* SnTi3 (Pm-3m): PBEsol+SOC average volume per atom 17.4 Å^3/atom
* Sn2Pb2S3Se (Cm): r²SCAN wavenumber of the lowest-lying optical phonon at the Brillouin zone centre (negative if imaginary) 27.91 cm⁻¹
* Y3ScO6 (R-3), -2% uniaxial strain along [11-20]: HSE calculated E_g^dir 6.176 eV
* Au4Ag4Se3S (Cm): r²SCAN calculated band gap 0.75 eV
* Al4CuCo (R-3m): optB86b-vdW average volume per atom 15.5 Å^3/atom
* Sc3Sb2 (R-3m), at the lattice parameters of Sc3Bi2: HISS density of states within about 0.2 eV of the Fermi energy 0.778 states/eV per atom
* Ga2AlB2N5 (R3m): GGA-PBEsol average volume per atom 9.0 Å^3/atom
* Ti5Ga (Cmmm), +3% uniaxial strain along [001], other dimensions held: GGA-PBEsol density of states within about 0.2 eV of the Fermi energy 1.316 states/eV per atom, strain energy 7.027 meV atom⁻¹, stress along the uniaxial loading direction (positive for tension) 4.396 GPa
* NaYS2 (sodium yttrium sulfide) (I41/amd): GGA-PBEsol average volume per atom 21.6 Å^3/atom [experiment: NaYS2 (R-3m): volume = 22.49 Å³/atom (302 K, diffraction)]
* LiTaIrAl (F-43m): vdW-DF-cx formation enthalpy -0.64 eV atom⁻¹
* AlTlLi2Se4 (I-4): GGA-PBEsol static dielectric constant 10.5
* GaTlSSe (R3m): MACE-MPA-0+D3(BJ) (machine-learned potential) bulk elastic modulus 34 GPa
* BaSrO4 (C2/m): HSE06+BSE binding energy E_bind of the lowest momentum-direct exciton 1.474 eV, refractive index at 589 nm including excitonic effects 1.865
* HfSe2 (hafnium diselenide) (R-3m), at 2 gigapascals: rev-vdW-DF2 (remark: without LO-TO splitting) top zone-centre optical mode 218 cm⁻¹
* Au2TaMg (I4/mmm): GGA-PBEsol electrical resistivity at 300 K 36.1 μΩ-cm
* Zn4SeTe3 (Amm2): r²SCAN formation enthalpy -0.61 eV atom⁻¹
* Sb3AlN3P (P3m1): DFT-LDA (remark: doubtful: it relaxed to a cell whose proportions differ from the given one's by over 8%; without LO-TO splitting) top zone-centre optical mode 630 cm⁻¹
* AuTa4 (Fmmm): HSE (remark: without LO-TO splitting) top zone-centre optical mode 163 cm⁻¹
* Hf2CN (Pmmn): r²SCAN formation enthalpy -1.59 eV atom⁻¹
* TlAlF4 (thallium tetrafluoroaluminate) (P4/mmm): GGA-PBEsol formation enthalpy -2.93 eV atom⁻¹
* Al4NPAs2 (I-4): PET-OMAD-S+D3(BJ) (machine-learned potential) bulk elastic modulus 100 GPa
* Cu4FeS4 (I-42m): HSE density of states within about 0.2 eV of the Fermi energy 0.259 states/eV per atom, spin polarization around the Fermi energy 92.82 %, largest local magnetic moment (spin contribution) 3.599 μ_B
* SnTi2CaSrO8 (Cm): GGA-PBEsol (remark: doubtful: the cell and its end members may not have kept one structure) E_mix (ref. Ca2Ti2SnO8 and Sr2Ti2SnO8, both C2/m) 5.415 meV atom⁻¹
* CsCl-type ruthenium monosilicide, under uniaxial strain of -3.6% in the [111] direction, other dimensions fixed: TASK density of states within about 0.2 eV of the Fermi energy 0.067 states/eV per atom
* LaH2I (R-3m): DFT-LDA average volume per atom 19.4 Å^3/atom
* Ga3In3SSe5 (Cm): SevenNet-0+D3(BJ) (machine-learned potential) G_Hill 12.84 GPa, Young's modulus (Voigt–Reuss–Hill average) 33.41 GPa, ν_VRH 0.300
* W2VSi2C5 (P3m1): PET-MAD-S 1.6 (machine-learned potential) bulk elastic modulus 230 GPa
* rock-salt barium oxide, ε_biax = -0.5% in the (001) plane: PET-OMat-S (machine-learned potential) average volume per atom 21.9 Å^3/atom
* CdCaSi (P63/mmc): r²SCAN (remark: without LO-TO splitting) top zone-centre optical mode 295 cm⁻¹
* PtBaRb2O4 (I-4m2): HSE03 average volume per atom 18.8 Å^3/atom
* Ta2Si (ditantalum silicide) (I4/mcm), ε_biax = +1.2% in the (110) plane: HSE average volume per atom 16.2 Å^3/atom
* Pd5Ni (P-62m): r²SCAN (remark: doubtful: two programs disagree under PBEsol) average volume per atom 14.5 Å^3/atom